1. Br₃Cl₃Cs₂Sn₂ (P4̄m2): GGA-PBE formation enthalpy -1.40 eV/atom
2. Br₆CsRbSn (F4̄3m): GGA-PBE calculated band-gap energy 1.32 eV
3. MoSi₄Ti₂Zr (Pm), uniaxial strain ε = +2.4% along [100]: GGA-PBE mean atomic volume 15.6 Å³/atom
4. Ti2PtNiSi2 (P21/m): GGA-PBEsol unit-cell parameter a 6.208 Å, lattice constant b 3.707 Å, unit-cell parameter c 7.135 Å, volumetric mass density 8.206 g/cm³, mean NN distance 2.401 Å, conventional-cell β 90.37 degrees
5. KLaO₆Ti₂ (Amm2): GGA-PBE unit-cell parameter a 7.861 Å, lattice constant b 5.586 Å, unit-cell parameter c 5.605 Å, volumetric mass density 4.989 g/cm³, mean NN distance 2.067 Å, minimum first-shell distance around Ti 1.895 Å
6. SiTiV (F4̄3m): GGA-PBEsol lowest optical-branch frequency at the BZ center (negative for an imaginary mode) 180.4 cm-1
7. Sb2SSeTe, sheet, +1.5% biaxial strain in its plane: HSE06@PBE (remark: doubtful) ionization potential (IP) 5.38 eV
8. Lu2Zr2O7 (Fd-3m), on the lattice of Sc2Zr2O7: GGA-PBEsol mean NN distance 2.084 Å, mean distance d_avg of the 8 nearest atoms from the Lu site 2.333 Å
9. BiSb₃Te₆, 2D sheet, isotropic in-plane strain of +1.5%: PET-OMat-S (machine-learned potential) strain energy per atom 3.005 meV per atom, mean normal membrane stress (tension positive) 0.942 N/m
10. Si2CGe (I-42d), +2% biaxial strain in the (001) plane: PBE0@PBE calculated band-gap energy 1.42 eV
11. Ir₅NbTa₂Ti₂ (P4/mmm): GGA-PBE (remark: doubtful: it includes the strain energy of another functional's geometry) formation enthalpy -0.67 eV/atom
12. Ba₂CoMoO₆ (Fm3̄m): WC near-Fermi-level density of states (DOS, window half-width ≈ 0.2 eV) 0.442 states/eV per atom, spin polarisation near the Fermi level -99.99 %, largest local magnetic moment (spin contribution) 2.572 μ_B [expt.: ordered moment 2 μB (for Co, 4 K, neutron diffraction)]
13. B1 SSr: GGA-PBEsol low-frequency dielectric constant 11.4 [expt.: static permittivity 9.4]
14. GaAlN2 (P3m1), -0.75% uniaxial strain along [11-20]: PET-MAD-S 1.6 (machine-learned potential) mean atomic volume 10.9 Å³/atom
15. ordered WS₀.₅Se₁.₅ (Pmn2₁): GFN1-xTB (tight binding) calculated lowest direct bandgap 1.533 eV
16. CoNiSnSi (P4mm), -1% biaxial strain in the (001) plane: LDA (remark: doubtful) perpendicular strain ε_⊥ along the (001) normal 1.688 %